SnIrSe (space group P2_1/c)
functional: r²SCAN
conduction-band effective mass: 2.07 m₀

Ce2O2Te (space group P-3m1)
functional: HSE
volume: 21.7 Å³/atom
measured: Ce2O2Te (I4/mmm): volume = 21.38 Å³/atom (diffraction)

W3Te2S4 (space group P1)
functional: MACE-MPA-0 (machine-learned potential)
remark: doubtful: it includes the strain energy of another functional's geometry
mixing energy relative to WS2 and WTe2 in the R3m structure: 62.11 meV atom⁻¹

B3As2Sb (space group P3m1), biaxially strained by -1.5% in the (10-10) plane
functional: GW (G0W0@r2SCAN)
computed direct band gap: 2.278 eV

Rb2SeCl4Br2 (space group I4/mmm)
functional: EV93
direction-averaged optical dielectric constant: 3.508
directionally averaged long-wavelength refractive index: 1.873
extraordinary minus ordinary refractive index: 0.130

CdMgO2 (space group R3m), at p = 4 GPa
functional: AM05
remark: doubtful
direction-averaged optical dielectric constant: 4.605
directionally averaged long-wavelength refractive index: 2.146

AuBO2 (space group C2/m), using the AgBO2 cell parameters
functional: HSE12s
remark: without LO-TO splitting
maximum zone-center phonon frequency (no LO-TO splitting): 1274 1/cm

Zn2CdMgS4 (space group P-42m), biaxially strained by +1% in the (001) plane
functional: LDA
remark: without LO-TO splitting
maximum zone-center phonon frequency (no LO-TO splitting): 368 1/cm

ZnCo (space group Pm-3m)
functional: LDA
remark: doubtful
maximum local spin moment: 0.526 μ_B

AlPtNiMn (space group F-43m)
functional: MS0
volume: 13.3 Å³/atom

AgPdSr2 (space group R3m)
functional: GGA-PBEsol
remark: without LO-TO splitting
maximum zone-center phonon frequency (no LO-TO splitting): 183 1/cm

Rh3CuNi4 (space group P4/mmm)
functional: GGA-PBEsol
compression modulus: 240 GPa

AuSrSb (space group P-6m2)
functional: BEEF-vdW
volume: 29.7 Å³/atom
measured: AuSrSb (P63/mmc): volume = 27.40 Å³/atom (diffraction)

S (space group C222_1)
functional: LDA
computed direct band gap: 1.943 eV

V3S2 (space group I4/mmm)
functional: rVV10
elastic stiffness c33: 65.84 GPa
elastic stiffness c44: 15.61 GPa
ν_VRH: 0.245

Ti2HfS2Se4 (space group P3m1)
functional: LDA
computed bandgap energy: 0.00 eV

TiNb3C2Ge2 (space group P3m1)
functional: GGA-PBEsol
elastic stiffness c33: 281.1 GPa
elastic stiffness c44: 159.8 GPa
ν_VRH: 0.294
polycrystalline longitudinal sound velocity: 6.528 km s⁻¹
transverse elastic wave velocity in the polycrystal: 3.523 km s⁻¹
elastic-constant Debye temperature TD: 488.2 K

Ti3Sn (space group Pm-3m)
functional: vdW-DF-cx
remark: doubtful
mean Fermi velocity ⟨vF⟩: 1.898 10⁵ m/s

Zn3Cd2S2Se3 (space group R3m), biaxially strained by -1% in the (11-20) plane
functional: HSE
remark: without LO-TO splitting
maximum zone-center phonon frequency (no LO-TO splitting): 328 1/cm

VTlK2Se4 (space group I-42m), -1% uniaxial deformation along [001]
functional: AM05
computed direct band gap: 1.265 eV

Sr2BiH2 (space group I4/mmm), on the lattice of Sr2BiF2
functional: SevenNet-0 (machine-learned potential)
remark: without LO-TO splitting
maximum zone-center phonon frequency (no LO-TO splitting): 964 1/cm

TiPtSSe3 (space group Pm), +0.75% biaxial strain in the (100) plane
functional: BEEF-vdW
volume: 23.4 Å³/atom

ZnO (space group F-43m), +1.2% uniaxial strain along [001]
functional: HSE
computed direct band gap: 2.359 eV
ΔE vs. the undeformed cell: 0.351 meV atom⁻¹
uniaxial stress (tension positive): 0.806 GPa
measured: unstrained ZnO (zinc blende, F-43m): band gap = 3.27 eV

D022 Ni3Mo (space group I4/mmm)
functional: LDA
density of states N(E) averaged over approximately EF ± 0.2 eV: 0.756 states/eV per atom
mean Fermi velocity ⟨vF⟩: 3.072 10⁵ m/s